DFT results

1. face-centered cubic Co: r2SCAN DOS within ~0.2 eV of EF 0.645 states/eV per atom, avg. Fermi velocity vF 5.416 10⁵ m/s, spin polarisation in the vicinity of the Fermi level -61.01 %, GH 110.2 GPa, Young's modulus E in the Hill approximation 282.2 GPa, elastic stiffness constant C11 290.5 GPa [expt.: Young's modulus = 199.7 GPa (β (fcc), 298 K), C11 = 225 GPa (298 K); Co (P63/mmc): shear modulus = 76.5 GPa]
2. WSeTe (P63mc): LDA CBM effective mass 0.42 m₀
3. zinc-blende HfC (F-43m): PBEsol volume per atom 15.7 Å3/atom
4. Al₃As₂Sb (No. 8): PBEsol enthalpy of formation -0.30 eV per atom
5. Sr₂FeWO₆ (No. 225): PBEsol magnetic moment 0.40 μ_B/atom
6. Nb₂TiMoO₈ (No. 47): PBEsol enthalpy of formation -2.58 eV per atom
7. In₄SbP₃ (No. 215), (001) biaxial strain, ε = +3%: PBEsol volume per atom 28.2 Å3/atom
8. antifluorite K₂Se: HSE06@PBE computed Eg 2.96 eV
9. rock-salt CsCl: HSE06@PBE computed Eg 6.17 eV [expt.: CsCl (Pm-3m): band gap = 8.1 eV]
10. rhombohedral Bi (R-3m): rSCAN computed Eg 0.00 eV [expt.: smallest direct gap = 0.01 eV (semimetal, gap at L point, approximate)]
11. Pb₂TeS (No. 123), pressurized to 1 GPa: PBEsol length of lattice vector a 4.361 Å, cell length c 6.173 Å, ρ 8.121 g/cm3, avg. NN distance rNN 3.084 Å, mean distance d_avg of the 6 nearest atoms from the Pb site 3.084 Å
12. BaMnSb2 (I4/mmm), at 2 GPa: HSE06 magnetic moment 0.00 μ_B/atom
13. WSeO6 (P4/mmm): MACE-MPA-0 (machine-learned potential) elastic stiffness constant C44 55.16 GPa
14. Ti₃MoCN₃ (No. 38), -3% equibiaxial strain in (001), other strain components zero: PBEsol DOS within ~0.2 eV of EF 0.319 states/eV per atom, strain-induced change in total energy 47.97 meV per atom, half-trace of the in-plane stress tensor (compression negative) -28.92 GPa
15. Ge₃SiO₈ (No. 10), (010) biaxial strain, ε = +1.6%: PET-OMAD-S (machine-learned potential) strain-induced change in total energy 5.352 meV per atom, half-trace of the in-plane stress tensor (compression negative) 5.667 GPa
16. MnFe₄Ni₅ (No. 10): PBEsol magnetic moment 1.46 μ_B/atom
17. BaTiS₃ (No. 194): PBEsol DOS within ~0.2 eV of EF 0.255 states/eV per atom
18. Mg2AsCl (P3m1): MACE-MPA-0+D3(BJ) (machine-learned potential) volume per atom 22.7 Å3/atom
19. Sr₂HfSnO₆ (No. 83): PW91 hole effective mass (harmonic mean over directions) 1.171 m₀
20. La2NiZnO6 (R-3): PBE length of lattice vector a 5.586 Å, cell length c 13.21 Å, ρ 6.950 g/cm3, avg. NN distance rNN 2.028 Å
21. HfS2, sheet, +3% biaxial strain in its plane: PBEsol ionisation energy 6.45 eV
22. MgZn₅Se₆ (No. 156): LDA hole effective mass (harmonic mean over directions) 0.289 m₀
23. NbMoCN (No. 156), +3% [11̄00] uniaxial strain: PBEsol DOS within ~0.2 eV of EF 0.285 states/eV per atom, strain-induced change in total energy 11.27 meV per atom, tension-positive uniaxial stress 11.70 GPa
24. TmMnB4 (Pbam): PBE length of lattice vector a 5.869 Å, lattice parameter b 11.35 Å, cell length c 3.368 Å